Se6 Ta3 Te2 W1 [P3m1]
functional: rev-vdW-DF2
calculated density: 8.776 g/cm³
mean nearest-neighbour distance: 2.625 angstrom
length of lattice vector a: 3.465 angstrom
cell parameter along the c axis: 26.49 angstrom
average nearest-neighbor distance at the 6-coordinate Ta site: 2.663 angstrom

L10 NiZn, -1% [110] uniaxial strain
functional: DFT (PBE)
DOS within ~0.2 eV of E$_F$: 0.319 states/eV per atom
energy difference ΔE with respect to the unstrained lattice: 0.414 meV atom⁻¹
uniaxial stress (tension positive): -0.992 GPa

BaMnPb2 [I4/mmm]
functional: PET-OMat-S (machine-learned potential)
lowest Γ-point phonon frequency excluding acoustic modes (imaginary reported as negative): 16.10 cm⁻¹

Mo3 Te8 W1 [Pmm2], -0.5% [100] uniaxial strain
functional: rev-vdW-DF2
theoretical min. direct gap: 0.795 eV

CoCu3 [Cmmm]
functional: AM05
remark: doubtful: it includes the strain energy of another functional's geometry
formation enthalpy: 0.13 eV per atom

thortveitite-type In$_2$Ge$_2$O$_7$, -2% [010] uniaxial strain
functional: rev-vdW-DF2
remark: doubtful
hole effective mass (harmonic mean over directions): 1.197 m0

C14 ScFe$_2$ [P6$_3$/mmc], +2% (0001) biaxial strain
functional: DFT (PBEsol)
length of lattice vector a: 4.936 angstrom
cell parameter along the c axis: 7.840 angstrom
calculated density: 6.290 g/cm³
mean nearest-neighbour distance: 2.560 angstrom
distance from scandium to the closest atom in its first coordination shell: 2.821 angstrom
distance from Sc to its farthest first-shell neighbor: 3.008 angstrom
experiment: unstrained ScFe2 (P63/mmc): a = 4.974, c = 8.135 Å (300 K, powder XRD)

Mo1 S4 Sn1 [P$\bar{6}$m2]
functional: DFT (LDA)
cell volume per atom: 18.7 Å3/atom